Crystal & Symmetry & measured & Method & Result \\
\hline
NaLiInGaS4 & I-4 & - & SevenNet-0 (machine-learned potential) & elastic constant C44 19.70 GPa; highest zone-centre vibration of the computed cell 302.1 cm⁻¹; Poisson's ratio (Hill average) 0.332; longitudinal speed of sound in a polycrystal 4.209 km/s; transverse speed of sound in a polycrystal 2.110 km/s; elastic Debye temperature 244.0 K \\
TlLiKSb & R3m, rhombohedral & - & PET-OMAD-S (machine-learned potential) & elastic constant C44 7.71 GPa; Poisson's ratio (Hill average) 0.268; longitudinal speed of sound in a polycrystal 2.563 km/s; transverse speed of sound in a polycrystal 1.444 km/s; elastic Debye temperature 152.0 K \\
CuIr$_{4}$ & I4/m, tetragonal & - & SevenNet-l3i5 (machine-learned potential) & elastic constant C44 146.1 GPa; Poisson's ratio (Hill average) 0.363 \\
In$_{2}$BSb$_{3}$ & I-4m2, tetragonal & - & SevenNet-l3i5 (machine-learned potential) & elastic constant C44 14.09 GPa; Poisson's ratio (Hill average) 0.378; Vickers hardness (empirical estimate) 1.853 GPa; longitudinal speed of sound in a polycrystal 3.321 km/s; transverse speed of sound in a polycrystal 1.470 km/s; elastic Debye temperature 159.8 K \\
Cd4Zn4S3Se5 & P3m1 & - & PET-MAD-S 1.6 (machine-learned potential) & elastic constant C44 16.61 GPa; Poisson's ratio (Hill average) 0.342 \\
ordered Sc$_{2}$In$_{0.5}$Al$_{0.5}$ & P-6m2, hexagonal & - & MACE-MPA-0 (machine-learned potential) & elastic constant C44 50.99 GPa; Poisson's ratio (Hill average) 0.219; longitudinal speed of sound in a polycrystal 5.738 km/s; transverse speed of sound in a polycrystal 3.443 km/s; elastic Debye temperature 402.4 K \\
ordered PbSe$_{0.8}$Te$_{0.2}$ & I4/mmm, tetragonal & - & DFT-PBEsol & elastic constant C44 16.19 GPa; Poisson's ratio (Hill average) 0.262; longitudinal speed of sound in a polycrystal 3.284 km/s; transverse speed of sound in a polycrystal 1.865 km/s; elastic Debye temperature 199.9 K \\
In$_{4}$Pd$_{4}$Mg$_{5}$ & I4/m, tetragonal & - & SevenNet-0 (machine-learned potential) & elastic constant C44 17.15 GPa; Poisson's ratio (Hill average) 0.418; longitudinal speed of sound in a polycrystal 3.182 km/s; transverse speed of sound in a polycrystal 1.195 km/s; elastic Debye temperature 147.7 K \\
YK$_{3}$Cl$_{6}$ & R-3, rhombohedral & - & PET-MAD-S 1.6+D3(BJ) (machine-learned potential) & elastic constant C44 5.18 GPa; Poisson's ratio (Hill average) 0.355; longitudinal speed of sound in a polycrystal 3.352 km/s; transverse speed of sound in a polycrystal 1.587 km/s; elastic Debye temperature 167.6 K \\
Ni$_{3}$W & I4/mmm, tetragonal & - & MEAM (force field) & elastic constant C44 143.9 GPa; Poisson's ratio (Hill average) 0.364; longitudinal speed of sound in a polycrystal 5.933 km/s; transverse speed of sound in a polycrystal 2.743 km/s; elastic Debye temperature 403.8 K \\
Cu2ZnGeSe4 & I-4 & Cu2ZnGeSe4 (I-42m): Debye temperature 260 K (polycrystal, from elastic constants, from ultrasonic pulse-echo speeds of sound) & PET-MAD-S 1.6 (machine-learned potential) & elastic constant C44 37.94 GPa; highest zone-centre vibration of the computed cell 239.5 cm⁻¹; Poisson's ratio (Hill average) 0.309; longitudinal speed of sound in a polycrystal 4.220 km/s; transverse speed of sound in a polycrystal 2.218 km/s; elastic Debye temperature 264.1 K \\
ordered CoGa$_{0.2}$Al$_{0.8}$ & P4/mmm, tetragonal & - & PET-OMat-S (machine-learned potential) & elastic constant C44 132.6 GPa; Poisson's ratio (Hill average) 0.275; longitudinal speed of sound in a polycrystal 6.658 km/s; transverse speed of sound in a polycrystal 3.707 km/s; elastic Debye temperature 541.9 K \\